Task: estimate the r2SCAN+rVV10 result for NbTlF$_{6}$ (R-3).
Answer: volume 17 Å^3/atom

Task: estimate the r2SCAN+rVV10 result for In15WSe16S8 (Cm).
Answer: volume 33 Å^3/atom

Task: estimate the r2SCAN result for Ga$_{48}$Os$_{16}$O (Fmmm) (treated as non-magnetic).
Answer: volume 18 Å^3/atom

Q: What does r2SCAN give for Fe$_{2}$W$_{3}$Si$_{3}$ (P6$_{3}$/mcm)?
A: The volume is 13 Å^3/atom.

Q: What does r2SCAN+rVV10 give for Cd$_{2}$HgTeSe$_{2}$ (Cmc2$_{1}$)?
A: The volume is 30 Å^3/atom.

Q: What does r2SCAN give for Ni$_{8}$Mo (I4/mmm)?
A: The volume is 11 Å^3/atom.

Q: What does r2SCAN give for HfTa2N (P4/nmm)?
A: The volume is 15 Å^3/atom.

Q: What does r2SCAN+rVV10 give for Zn$_{15}$Cu$_{2}$Ca$_{2}$ (R-3m)?
A: The volume is 15 Å^3/atom.

Q: What does r2SCAN give for LiMg14AlO16 (P4/mmm)?
A: The volume is 9 Å^3/atom.

In experiments on InOF (Fddd), the volume is 12.48 Å³/atom (diffraction).
Task: estimate the HSE06 result for InOF (Pmn2$_{1}$).
Answer: volume 14 Å^3/atom

Q: What does r2SCAN+rVV10 give for CsCuPtSe5 (P21/m)?
A: The volume is 26 Å^3/atom.

Experimentally, V2Co2O7 (P21/c) has a volume of 11.71 Å³/atom (diffraction).
Q: What does r2SCAN+U give for V$_{2}$Co$_{2}$O$_{7}$ (P2$_{1}$/c)?
A: The volume is 12 Å^3/atom.

Task: estimate the r2SCAN result for ZnFe (P4/nmm).
Answer: volume 13 Å^3/atom

Task: estimate the r2SCAN result for BeGd$_{2}$SrO$_{5}$ (Pna2$_{1}$).
Answer: volume 12 Å^3/atom

Q: What does r2SCAN give for Ni$_{3}$ScAs$_{2}$ (C2/m)?
A: The volume is 14 Å^3/atom.

Q: What does r2SCAN+U give for VTiLi$_{2}$O$_{5}$ (P4/nmm)?
A: The volume is 11 Å^3/atom.